| formula | symmetry | case | theory | remark | result | experiment |
|---|---|---|---|---|---|---|
| VNb4C2N3 | P3m1 | neutral missing carbon atom (next to 3 Nb and 3 V), 40 atoms per supercell, pure elements as reference | HSE | doubtful: it includes the strain energy of another functional's geometry | E_form 1.43 eV | - |
| Ti2PbBaO6 | Amm2 | neutral lead-on-titanium antisite, 30 atoms per supercell, pure elements as reference | BEEF-vdW | doubtful: it includes the strain energy of another functional's geometry | E_form 8.35 eV | - |
| Hf4ScN4 | I4/m | - | MS-B86bl | doubtful: it includes the strain energy of another functional's geometry | E_f -1.53 eV atom⁻¹ | - |
| Mo2WNb | F-43m | (110) surface plane, 4.5 Å thick layer | r²SCAN+SOC | - | N(E) within ~0.2 eV of E_F 0.974 states/eV per atom | - |
| AlAgZr | Cmcm | - | WC | - | N(E) within ~0.2 eV of E_F 0.467 states/eV per atom | - |
| SrN6 | Fddd | (010) surface, 14.4 Å film | HSE | - | mean nearest-neighbour distance 1.376 Å; geometric slab thickness excluding atomic radii 12.89 Å; shortest interatomic distance d_min 1.154 Å | - |
| Y2Sc4InGaC2 | I4/mmm | - | optB86b-vdW | - | E_f -0.66 eV atom⁻¹ | - |
| CdPb2STe2 | P-3m1 | (11-20) surface plane, 13.0 Å thick layer | r²SCAN+rVV10 | doubtful: the cells may differ in a second way, such as a distortion that only some of them made, so their differences needn't come from the stated change | surface energy σ 0.41 J/m² | - |
| SrTiO3 (strontium titanium trioxide) | P21/m | (010) surface plane, 7.7 Å thick layer | HSE | - | calculated band gap E_g 5.15 eV | bulk SrTiO3 (cubic perovskite, Pm-3m): band gap 3.2 eV |
| LiBS2 (lithium metathioborate) | I-42d | - | HSE | - | volume per atom 14.6 A^3/atom | - |
| VPt5Ni6 | Immm | (001) surface, 5.6 Å film | GGA-PBEsol | - | surface energy σ 2.26 J/m² | - |
| Ga3PdCa3Ge2 | P-62m | - | HISS | - | calculated band gap E_g 0.00 eV | - |
| SnZrSe4 | Imm2 | two-dimensional (2D) nanosheet, 1-layer-thick film | vdW-DF-cx | - | calculated band gap E_g 0.84 eV | - |
| CdPdGd | P-62m | - | BEEF-vdW | - | net magnetization 2.40 Bohr magnetons per atom | saturation moment per atom 2.433 μB (4.2 K, magnetization at 5 T) |
| Sn4TaS6Se4 | P3m1 | bismuth-for-tin substitution (site 2 of 4), substitution level 1/12 | r²SCAN+D3(BJ) | - | ΔE_sub 1.37 eV | - |
| Ni2Co | P-3m1 | (0001) surface plane, 18.0 Å thick layer | r²SCAN-L | doubtful: it includes the strain energy of another functional's geometry | surface energy σ 1.83 J/m² | - |
| NiCrN2 | I-42d | (110) surface plane, 7.6 Å thick layer | r²SCAN | doubtful: it includes the strain energy of another functional's geometry | surface energy σ 1.88 J/m² | - |
| HgNaPO4 | Cmcm | germanium-for-phosphorus substitution, substitution level 1/4 | DFT-LDA | - | total spin magnetic moment of the cell 0.964 μ_B; highest spin magnetic moment among all atomic sites 0.185 μ_B | - |
| AlPd8Fe2 | C2/m | (100) surface plane, 6.6 Å thick layer | PET-OMat-S (machine-learned potential) | - | surface energy σ 1.65 J/m² | - |
| BiTa3K4O12 | Im-3m | - | HSE | - | calculated widest gap in the density of states around E_F 2.296 eV; calculated HOMO-LUMO gap 2.296 eV | - |
| ordered In0.75Ga0.25Se | - | two-dimensional (2D) nanosheet | r²SCAN | - | E_f -0.65 eV atom⁻¹ | - |
| AlRh4Ca2Si3 | C222 | indium-for-silicon substitution (4-fold site), substitution level 1/9 | r²SCAN+SOC | doubtful: it includes the strain energy of another functional's geometry | ΔE_sub 0.63 eV | - |
| Nb8Na3K3P5O35 | R32 | chlorine-for-oxygen substitution (site 6 of 7), substitution level 1/35 | SevenNet-l3i5 (machine-learned potential) | - | ΔE_sub 3.14 eV | - |
| ordered Mg0.75Cd0.25O | Cmmm | mercury-for-cadmium substitution, substitution level 1/4 | MS0 | doubtful: it includes the strain energy of another functional's geometry | ΔE_sub 2.29 eV | - |